Simulation summary

[DFT-HSE06] ordered CdSe₀.₈S₀.₂ [P3m1]: calculated least direct gap = 1.57 eV, calculated band gap with spin-orbit coupling = 1.44 eV
[DFT-HSE06] AlCaLaO₄ [Cmcm]: calculated least direct gap = 4.83 eV, calculated band gap with spin-orbit coupling = 4.83 eV, density = 5.33 g/cm³, energy above competing phases = 30 meV/atom
[DFT-HSE06] AlNOZn [P3m1]: calculated least direct gap = 3.83 eV
[DFT-HSE06] iron trialuminide [P4₂/mnm]: calculated least direct gap = 1.39 eV
[DFT-HSE06] corundum-type Mg₄Nb₂O₉: calculated least direct gap = 5.27 eV
[DFT-HSE06] CaO₂Zn [Pnma]: calculated least direct gap = 3.77 eV
[DFT-HSE06] InKTe₂ [I4/mcm]: calculated least direct gap = 2.01 eV, calculated band gap with spin-orbit coupling = 1.60 eV
[DFT-HSE06] α'-strontium orthosilicate [Pnma]: calculated least direct gap = 6.24 eV
[DFT-HSE06] C₆F₁₂Te₂ [P2₁/c]: calculated least direct gap = 3.02 eV, calculated band gap with spin-orbit coupling = 3.00 eV
[HSE06+D3] As2Te3 [C2/m]: calculated least direct gap = 0.77 eV, calculated band gap with spin-orbit coupling = 0.39 eV, density = 6.66 g/cm³, energy above competing phases = -7 meV/atom [experimental value: band gap 1.0 eV (298 K), density 6.25 g/cm³ (monoclinic)]
[DFT-HSE06] orthorhombic barium metaniobate [C222₁]: calculated least direct gap = 4.64 eV, calculated band gap with spin-orbit coupling = 4.58 eV, density = 5.60 g/cm³, energy above competing phases = 9 meV/atom [experimental value: band gap 3.77 eV (powder, diffuse reflectance), band gap 3.84 eV (powder, diffuse reflectance); BaNb2O6 (phase not stated): density 5.44 g/cm³]
[DFT-HSE06] GaNO₂Zn₂ [Cmc2₁]: calculated least direct gap = 2.64 eV, calculated band gap with spin-orbit coupling = 2.64 eV
[DFT-HSE06] Br₂La₂Pb [P3̄m1]: calculated least direct gap = 0.82 eV
[DFT-HSE06] AlLa₃O₆ [Cmc2₁]: calculated least direct gap = 5.89 eV, calculated band gap with spin-orbit coupling = 5.84 eV, density = 5.79 g/cm³, energy above competing phases = 20 meV/atom
[DFT-HSE06] Li₂O₄PbSr [I4̄2m]: calculated least direct gap = 3.09 eV, calculated band gap with spin-orbit coupling = 3.08 eV
[DFT-HSE06] InSbSe [Pnma]: calculated least direct gap = 1.47 eV, calculated band gap with spin-orbit coupling = 1.38 eV